Computed values

## rutile (TiO2), +1.5% isotropic strain within the (001) plane
r2SCAN meta-GGA results
volume: 10.7 A^3/atom
experiment: unstrained TiO2 (P42/mnm): volume = 10.41 Å³/atom (diffraction)

## TaRhIrCo intermetallic (space group Pmmm, #47)
DFT (PBE) results
average DOS within approximately ±0.2 eV of the Fermi level: 0.617 states/eV per atom
average v_F: 4.033 10⁵ m/s

## cobalt niobium selenide CoNbSe4 (space group P-6m2, #187)
rev-vdW-DF2 results
volume: 19.6 A^3/atom

## Li4GeO4 (space group Cmcm, #63)
DFT (PBEsol) results
hole effective mass m_h* harmonically averaged over directions: 1.911 m_e

## Sn2GeSi3N8 (space group Pm), +1.2% uniaxial strain along [001]
mBJ results
calculated VBM–CBM gap: 2.86 eV

## Hf2Zr2Se4Te3S, nanosheet, uniaxial strain ε_xx = -1%, x ∥ shortest lattice vector
DFT (PBEsol) results
calculated VBM–CBM gap: 0.00 eV

## tin platinum selenide Sn2PtSe6 (space group P-3m1, #164)
PBE+D3(BJ) results
volume: 23.4 A^3/atom

## Mg2Cd2S3Se (space group Cmmm, #65), -1% isotropic strain within the (010) plane
PET-OMAD-S (machine-learned potential) results
remark: without LO-TO splitting
ω_max(Γ): 298 cm⁻¹

## copper zinc oxide CuZnO2 (space group R-3m, #166)
SevenNet-l3i5 (machine-learned potential) results
volume: 9.9 A^3/atom

## wurtzite Si0.5Ge0.5 (space group P63mc, #186)
DFT-LDA results
calculated direct band gap: 0.414 eV

## copper chromium sulfide CuCr2S4 (space group P2/m, #10)
DFT (PBE) results
calculated VBM–CBM gap: 0.00 eV
experiment: CuCr2S4 (spinel, Fd-3m): band gap = 0 eV (metallic, no gap)

## H2HfWO6 (space group R-3, #148)
r2SCAN meta-GGA results
volume: 9.0 A^3/atom

## yttrium tantalum niobium oxide Y2TaNbO8 (space group C2, #5), +1% isotropic strain within the (001) plane
DFT (PBEsol) results
maximum distance from Y to its first-shell neighbors: 2.450 Å
lattice strain perpendicular to the (001) planes: -0.858 %

## PbSnNCl (space group R3m, #160)
PET-MAD-S 1.6 (machine-learned potential) results
remark: without LO-TO splitting
ω_max(Γ): 401 cm⁻¹

## pyrophanite (TiMnO3) (space group R-3)
DFT (PBE) results
remark: not the ground state
volume: 11.0 A^3/atom
experiment: volume = 10.89 Å³/atom (diffraction)

## tantalum oxide Ta6O (space group C2/m, #12), -2% isotropic strain within the (001) plane
DFT (PBE) results
calculated VBM–CBM gap: 0.00 eV